First-principles data

Ni1 Pd1 Sn4 (space group P4/mmm) was studied in MACE-MPA-0 (machine-learned potential), where its volume equals 22 Å³/atom.
Within HSE06 hybrid DFT, Hg2Zn6SeSTe6 (space group Cm) is found to have a volume of 29 Å³/atom.
Cl6 Cs2 Fe1 Li1 (space group Fm-3m) was studied in r2SCAN meta-GGA (remark: not the ground state), where its volume equals 26 Å³/atom.
Within HSE06+D3, Hg1 Se2 Sn1 (space group R3m) is found to have a volume of 31 Å³/atom.
Within DFT (PBEsol), Mn2 Pb3 Sn1 (space group Fmm2) is found to have a volume of 21 Å³/atom.
Within DFT (PBEsol), KNaMnH6 (space group F-43m) is found to have a volume of 13 Å³/atom.
Within DFT (PBEsol), PtCoCu2 (space group I-4m2) is found to have a volume of 12 Å³/atom.
Cr1 Mn8 Ti6 V1 (space group I4/mmm) was studied in PET-OMat-S (machine-learned potential), where its volume equals 13 Å³/atom.
Fe2 La3 N3 P2 (space group I4/mmm) was studied in PET-OMat-S (machine-learned potential), where its volume equals 15 Å³/atom.
Ge4Se7O (space group P1) was studied in DFT (PBEsol), where its volume equals 26 Å³/atom.
Al2 As2 Sr1 (space group P6_3/mmc) was studied in r2SCAN+D3(BJ)-ATM, where its volume equals 24 Å³/atom.
TiTe (titanium monotelluride) (space group P-6m2) was studied in r2SCAN meta-GGA, where its volume equals 21 Å³/atom. As measured, TiTe (P63/mmc) has a volume of 20.34 Å³/atom (diffraction).
Within SevenNet-0 (machine-learned potential), Fe5 Ga1 Ge1 Mn1 (space group Amm2) is found to have a volume of 12 Å³/atom.
Within r2SCAN meta-GGA, Bi2 Mg1 Zr6 (space group P-62m) is found to have a volume of 24 Å³/atom.
Within r2SCAN meta-GGA, La3Ta2N6 (space group I4/mmm) is found to have a volume of 15 Å³/atom. Measurements on it find a volume of 15.38 Å³/atom (293 K, diffraction).
Nb3 Sn8 Ta1 (space group P422) was studied in r2SCAN+rVV10, where its volume equals 22 Å³/atom.